DFT results

Formula & Space group & Case & lab value & Theory & Remark & Result \\
\hline
cubic barium titanium oxide & Pm-3m & at 4 GPa & BaTiO3 (P4mm) at ambient pressure: Poisson's ratio 0.3 (ceramic, poled, 5.55 g/cm3); BaTiO3 (cubic, Pm-3m) at ambient pressure: Young's modulus 120 GPa (ceramic, above Tc), C12 140 GPa, C44 108 GPa (single crystal, paraelectric phase); BaTiO3 (tetragonal, P4mm) at ambient pressure: shear modulus 67 GPa (polycrystal, 293 K, isotropic average from single-crystal data) & r2SCAN & - & shear modulus (Hill average) 126.5 GPa; Young's modulus (Hill average) 312.9 GPa; elastic constant C12 124.3 GPa; elastic constant C44 137.9 GPa; Poisson's ratio (Hill average) 0.237 \\
indium(III) nitride & P6_3/mmc & - & - & GFN1-xTB (tight binding) & - & shear modulus (Hill average) 24.92 GPa; Young's modulus (Hill average) 69.40 GPa; energy relative to the wurtzite structure 360.9 meV/atom; Poisson's ratio (Hill average) 0.393 \\
AgCuAl2 & P3m1 & - & - & SevenNet-0 (machine-learned potential) & - & shear modulus (Hill average) 27.71 GPa; Young's modulus (Hill average) 76.24 GPa; elastic constant C11 130.1 GPa; elastic constant C12 88.78 GPa; elastic constant C13 80.36 GPa; elastic constant C33 161.4 GPa \\
zinc(II) selenide & P6_3mc & on the lattice of ZnS & unstrained ZnSe (F-43m): shear modulus 29 GPa (polycrystal, 298 K); unstrained ZnSe (cubic, F-43m): Young's modulus 67.2 GPa & Stillinger-Weber (force field) & - & shear modulus (Hill average) 75.50 GPa; Young's modulus (Hill average) 205.0 GPa; elastic constant C11 348.3 GPa; elastic constant C12 197.0 GPa; elastic constant C13 175.3 GPa; elastic constant C33 369.1 GPa \\
Al8P3As5 & Amm2 & - & - & GFN1-xTB (tight binding) & - & shear modulus (Hill average) 31.86 GPa; Young's modulus (Hill average) 82.79 GPa; Poisson's ratio (Hill average) 0.299; Vickers hardness (empirical estimate) 4.812 GPa; longitudinal speed of sound in a polycrystal 5.807 km/s; transverse speed of sound in a polycrystal 3.108 km/s \\
hafnium dioxide & Pa-3 & - & HfO2 (P21/c): shear modulus 109.2 GPa (powder, sonic resonance at room temperature); HfO2 (monoclinic, P21/c): Young's modulus 240 GPa (298 K) & r2SCAN & - & shear modulus (Hill average) 112.6 GPa; Young's modulus (Hill average) 294.6 GPa; elastic constant C11 423.6 GPa; elastic constant C12 172.3 GPa; elastic constant C44 104.7 GPa \\
Cd2SnO4 & Pbam & - & - & r2SCAN & - & shear modulus (Hill average) 53.47 GPa; Young's modulus (Hill average) 144.2 GPa; Poisson's ratio (Hill average) 0.348; longitudinal speed of sound in a polycrystal 5.508 km/s; transverse speed of sound in a polycrystal 2.658 km/s \\
TiBiFe2O6 & R3 & - & - & PET-OMat-S (machine-learned potential) & not the ground state & shear modulus (Hill average) 36.71 GPa; Young's modulus (Hill average) 101.2 GPa; elastic constant C11 239.1 GPa; elastic constant C12 131.0 GPa; elastic constant C13 94.98 GPa; elastic constant C33 167.0 GPa \\